orthorhombic Cu$_2$BeF$_6$ (Pnma, no. 62) was studied in PBEsol, where its ε$_s$ equals 7.
tetragonal Ca$_4$YO$_4$N (I4/mmm, no. 139) was studied in r2SCAN+rVV10, where its computed Kane energy E$_P$ of the lowest direct interband transition equals 2.49 eV.
tetragonal YThC$_4$ (P4/mmm, no. 123) was studied in r2SCAN, where its ΔE$_f$ equals -0.3 eV per atom.
rhombohedral Cu$_3$TeS$_3$Br (R3m, no. 160) was studied in HSE06, where its ΔE$_f$ equals -0.3 eV per atom.
orthorhombic Tl$_2$Te$_4$Br (Cmmm, no. 65) was studied in r2SCAN+rVV10, where its smallest principal plasma frequency ħω_p equals 0.28 eV, its solar absorptance of a flat surface equals 34 %, its LSPR quality factor −ε′/ε″ (λ = 633 nm) equals 4.10, its reflectivity R(λ = 633 nm) equals 70 % and its ΔR between polarizations at 633 nm equals 69 points.
Within HSE06, orthorhombic Cr$_2$Se$_2$IBr (Ama2, no. 40) is found to have a computed E$_g$ (direct) of 0.60 eV.
Within r2SCAN+rVV10, SiC (P-6m2) is found to have a mean atomic volume of 10 Å³/atom. When SiC (R3m) is measured, the volume is 10.35 Å³/atom (diffraction).
Zr3Sb (Pm-3n) was studied in r2SCAN+rVV10, where its solar absorptance of a flat surface equals 39 %, its LSPR quality factor −ε′/ε″ (λ = 532 nm) equals 0.43, its reflectivity R(λ = 532 nm) equals 58 % and its T$_{vis}$ (daylight, 10 nm thick film) equals 25 %.